First-principles data

formula	symmetry	case	method	remark	result	expt.
AlIn₃P₂N₂	Imm2, no. 44	-	DFT-r2SCAN	-	average volume per atom 19.1 A^3/atom	-
Sc₄YN₅	R3̄m, no. 166	(101̄0)-plane biaxial strain: +1.6%, cell clamped out of plane	DFT-PBEsol	-	strain energy per atom 8.695 meV atom⁻¹; average of the two in-plane principal stresses (tension taken as positive) 7.529 GPa	-
MgZnAsF	P3m1	at 6 GPa	HSE06@PBE	-	computed energy gap 1.45 eV	-
MgCoO2	P3m1	-	PET-OMat-S (machine-learned potential)	not the ground state	average volume per atom 12.3 A^3/atom	-
Pb₂AsNbO₆	Pmm2, no. 25	-	mBJ	-	electron effective mass 1.66 m_0	-
InBN₂	P3m1, no. 156	-	DFT (LDA)	doubtful: it includes the strain energy of another functional's geometry	formation energy from the elements 0.25 eV/atom	-
Ga₈Ru₄Gd	I4/mmm, no. 139	-	PET-OMat-S (machine-learned potential)	-	GH 57.44 GPa; Young's modulus (Voigt–Reuss–Hill average) 149.9 GPa; elastic constant C11 213.8 GPa; elastic constant C12 83.22 GPa; elastic constant C13 91.94 GPa; elastic constant C33 192.3 GPa	-
SnGeSSe	-	2D sheet	DFT-HSE06	doubtful	ionization potential 4.85 eV	-
manganese monotelluride (MnTe)	P6₃/mmc, no. 194	-1% strain applied along the [112̄0] axis	HSEsol	not the ground state	max. atomic spin moment ms 4.265 μB	MnTe (P63/mmc): ordered moment 4.62 μB (for Mn, at 2 K, by neutron diffraction, on a single crystal)
Cu₂FCl	P4/mmm, no. 123	8 GPa	AM05	doubtful	DOS within ~0.2 eV of EF 0.031 states/eV per atom	-
AlGaCu₂O₄	P3̄m1, no. 164	-	DFT-PBEsol	-	elastic constant C33 538.9 GPa; elastic constant C44 33.44 GPa; ν (Hill average) 0.321; longitudinal sound speed in the polycrystalline material 6.843 km/s; isotropic aggregate VS 3.512 km/s; Debye temperature from elastic wave velocities 535.9 K	-
AuLi7O4	R-3m	at 8 GPa	PBE0@PBE	-	computed Eg^dir 5.327 eV	-
HfZrPb₂O₆	P4mm, no. 99	-	DFT-PBE	-	formation energy from the elements -2.54 eV/atom	-
Cr₂Lu₃Ge₃	Cmcm, no. 63	-	DFT-PBE	-	lattice parameter a 4.163 Å; lattice parameter b 11.00 Å; cell parameter along the c axis 13.66 Å	-
ordered Ga₀.₅Al₀.₅N	P3m1, no. 156	+0.5% strain applied along the [11̄00] axis	HSE06@PBE	-	computed Eg^dir 4.185 eV	-
ZrRuSi	P-62m	-	PET-MAD-S 1.6 (machine-learned potential)	-	average volume per atom 15.8 A^3/atom	volume 15.78 Å³/atom (diffraction)